SrTaF7(010) slab (P21/m), 14.4 Å film; r2SCAN meta-GGA; calculated direct gap E_g,dir: 6.010 eV
ordered PbSe0.5Te0.5 (Pmn21); HLE16; calculated direct gap E_g,dir: 1.493 eV; vs experimental value: PbSe0.5Te0.5 (alloy, Fm-3m): band gap = 0.3 eV (300 K, optical gap)
CdInSbSe (R3m); TASK; calculated direct gap E_g,dir: 0.737 eV
La2Y4Sn3O2 (I4/mmm), (101) surface, 9.1 Å film; HSE06 hybrid DFT (remark: doubtful: the gap is so narrow that the bands may be crossed or inverted); calculated direct gap E_g,dir: 0.029 eV
SrHgPb(11-20) slab (P63mc), 10.0 Å film; mBEEF (remark: doubtful: the gap is so narrow that the bands may be crossed or inverted); calculated direct gap E_g,dir: 0.188 eV
AuCuGa2O4(11-20) slab (P-6m2), 6.0 Å film; r2SCAN meta-GGA; calculated direct gap E_g,dir: 0.709 eV
Sr2SbBr, (001) film, about 10 Å thick ({100} on the underlying cubic axes); HISS; calculated direct gap E_g,dir: 1.828 eV
K2HgTe2 (C2/m), (010) surface, 10.6 Å film; DFT (PBEsol); calculated direct gap E_g,dir: 1.655 eV
Cs3Ag2Cl3Br2(100) slab (I4/mmm), 5.1 Å film; HISS; calculated direct gap E_g,dir: 4.751 eV
lithium metatitanate(010) slab (C2/c), 8.6 Å film; WC; calculated direct gap E_g,dir: 2.169 eV
CsICl6(11-20) slab (R-3m), 10.0 Å film; HSEsol; calculated direct gap E_g,dir: 3.108 eV
SrAuP(11-20) slab (P-6m2), 4.3 Å film; HSE06 hybrid DFT; calculated direct gap E_g,dir: 0.770 eV
B2PSb(11-20) slab (R3m), 6.9 Å film; sX-LDA; calculated direct gap E_g,dir: 1.113 eV
Mg3Pb4Se7(100) slab (C2/m), 8.3 Å film; r2SCAN meta-GGA; calculated direct gap E_g,dir: 1.014 eV
ordered ZnSe0.2Te0.8 (I-4m2); HSE06 hybrid DFT; calculated direct gap E_g,dir: 2.023 eV
CoPSe (Pbca), (001) surface, 11.1 Å film; HSE06 hybrid DFT; calculated direct gap E_g,dir: 1.439 eV
MgHf2O5 (Cmcm), (010) surface, 10.3 Å film; DFT-LDA; calculated direct gap E_g,dir: 3.391 eV
BaCaCdSb2(100) slab (Cmc21), 9.4 Å film; r2SCAN meta-GGA; calculated direct gap E_g,dir: 1.106 eV
Ga4AlAsSb4 (Cm), (010) surface, 8.5 Å film; HSE06 hybrid DFT; calculated direct gap E_g,dir: 1.508 eV
Ca2BN2F (Pnma), (001) surface, 9.9 Å film; HISS; calculated direct gap E_g,dir: 4.038 eV
beryllium diphosphide(001) slab (P41212), 12.7 Å film; DFT-LDA; calculated direct gap E_g,dir: 1.464 eV
alpha-CsReO4 (I41/amd); HSE06@PBE; calculated direct gap E_g,dir: 5.944 eV
Cd2HgTe3 (Cc); mBEEF; calculated direct gap E_g,dir: 0.466 eV
FrRbCu2Te2 (Cm); HSE06 hybrid DFT; calculated direct gap E_g,dir: 1.262 eV